Computed values

[a hydrogen-like model (on r²SCAN+rVV10's band mass)] Cd4Te2SeS (space group No. 121), H(i) (remark: a hydrogen-like estimate): depth of the defect donor level from the conduction band edge (HSE06 hybrid functional) = 0.01 eV, deepest defect transition level measured from the nearer of the VBM and CBM (HSE06) = 0.01 eV
[r²SCAN] Ti4GaN2 (space group P63/mmc), (10-10) surface: surface energy σ = 1.9 J/m²
[r²SCAN] CuIr3 (space group No. 123): density = 19.55 g/cm³, formation energy with respect to competing phases = 63 meV/atom, cohesive energy (E_coh) = 6.23 eV per atom, total DOS at the Fermi energy = 0.65 per eV per atom
[r²SCAN] Ru15Hf (space group No. 187), non-spin-polarized: density = 12.67 g/cm³, cohesive energy (E_coh) = 6.35 eV per atom, total DOS at the Fermi energy = 0.852 per eV per atom
[r²SCAN] Cd3V2O8 (cadmium orthovanadate) (space group No. 26): density = 5.17 g/cm³, formation energy with respect to competing phases = 20 meV/atom, cohesive energy (E_coh) = 4.71 eV per atom
[r²SCAN] L12 Ni3Mn (space group No. 221), S(i): binding energy Eb of one inserted S atom = -0.96 eV, excess volume of the cell with one added S atom over the pristine cell = 17.7 Å³, ΔM_tot of the cell on adding one S atom = 0.38 μ_B
[HSE06] Rb2TeSe4 (space group No. 12): computed Eg (direct) = 1.79 eV
[r²SCAN+rVV10] SnLi2TeO6 (110) surface (space group No. 34) (remark: from the mean of two faces 0.4 eV apart): semilocal ionisation potential IP = E_vac − EV = 7.13 eV, electron affinity (semilocal DFT) = 3.75 eV
[r²SCAN] FeSbTe (space group No. 14), non-spin-polarized: ΔEf = 0.0 eV per atom
[r²SCAN] Sc3NiSi3 (space group Pnma): density = 3.99 g/cm³, formation energy with respect to competing phases = 19 meV/atom, cohesive energy (E_coh) = 5.26 eV per atom, total DOS at the Fermi energy = 0.51 per eV per atom
[r²SCAN] MnCu47Sn16 (space group Cm): density = 9.09 g/cm³, formation energy with respect to competing phases = 33 meV/atom, cohesive energy (E_coh) = 3.70 eV per atom, total DOS at the Fermi energy = 0.25 per eV per atom
[a hydrogen-like model (on r²SCAN's band mass)] Sc2Se3 (space group Fddd), interstitial Be (remark: a hydrogen-like estimate): donor ionization energy = 0.02 eV, min(ET − EV, EC − ET) for the deepest defect level = 0.06 eV
[r²SCAN] InPd3Sc4 (space group No. 229), V(In) (q = 0), under indium-rich conditions: defect formation enthalpy ΔHf = 1.0 eV
[r²SCAN] Sc2Pd5Ge3 (space group Cmc21), (100) surface: surface energy σ = 1.4 J/m²
[r²SCAN] CoFe7 (space group No. 229), V(Fe) (q = 0): change in net magnetic moment per vacancy = -1.41 μ_B
[r²SCANh] Ag7La8NaO16 (space group No. 2): computed energy gap = 4.0 eV
[r²SCAN] Sc2GeO5 (space group C2/c): ΔEf = -3.1 eV per atom
[r²SCAN] ilmenite-type MnSnO3 (space group R-3), (0001) surface: IP = 4.5 eV
[r²SCAN+rVV10] BeHf6Sb2 (space group No. 189): ΔEf = -0.5 eV per atom
[r²SCAN+rVV10] RuMoP (space group No. 62): ΔEf = -0.6 eV per atom
[r²SCAN+rVV10] NbBrCl4 (01-2) surface (space group No. 2): surface energy σ = 0.1 J/m²
[r²SCAN+rVV10] Sb10Se3 (space group No. 166): ΔEf = -0.1 eV per atom
[HSE06] MoZnN2 (space group No. 186): computed Eg (direct) = 2.07 eV
[r²SCAN+rVV10] Fe3Ta4 (space group No. 191): density = 14.26 g/cm³, formation energy with respect to competing phases = 15 meV/atom, cohesive energy (E_coh) = 6.95 eV per atom, total DOS at the Fermi energy = 0.69 per eV per atom
[r²SCAN+rVV10] In5As3S3 (space group Cm), (101) surface: surface energy σ = 0.7 J/m²
[r²SCAN] Zr3Sc2Ge4 (010) surface (space group No. 62): work function = 4.8 eV
[r²SCAN] NbSe4 (space group No. 124): total magnetic moment per atom = 0.0 μB per atom
[r²SCAN] BiAuPd2 (space group No. 225): G-modulus = 22 GPa, Young's modulus = 63 GPa
[PBEsol] CoTi (space group No. 221): G-modulus = 60 GPa, Young's modulus = 162 GPa; vs lab value: shear modulus 54 GPa, Young's modulus 143 GPa
[HSE06+D3] MgAg2SiS4 (space group No. 7): computed energy gap = 3.3 eV
[r²SCAN+D4] GaBiSe3 (010) surface (space group No. 40): IP = 6.0 eV
[r²SCAN] Al4MnGd (100) surface (space group No. 63): surface energy σ = 1.3 J/m²